Calculated properties

1. Pt2ZrS2Se4 (No. 156): rev-vdW-DF2 mean atomic volume 21 Å³ per atom
2. PdIr4Nb5 (No. 123): DFT-r2SCAN mean atomic volume 16 Å³ per atom
3. SnTa2O6 (No. 12), -2.4% biaxial strain in the (001) plane: DFT-r2SCAN mean atomic volume 14 Å³ per atom [expt.: unstrained SnTa2O6 (Cc): volume = 12.85 Å³/atom (diffraction)]
4. CH6N4O4 (No. 14), at 4 GPa: rVV10 mean atomic volume 8 Å³ per atom [expt.: CH6N4O4 (P21/c) at ambient pressure: volume = 9.09 Å³/atom (296 K, diffraction)]
5. InBiSb2S3Te3 (Pm): r2SCAN+D3(BJ) mean atomic volume 29 Å³ per atom
6. GaAl2InAs2Sb2 (No. 8): DFT-r2SCAN mean atomic volume 27 Å³ per atom
7. Pb4SSe2Te (No. 160), R3m order with 30% unlike pairs: DFT-HSE06 mean atomic volume 30 Å³ per atom
8. Pt3TcO6 (No. 65): DFT-PBEsol mean atomic volume 11 Å³ per atom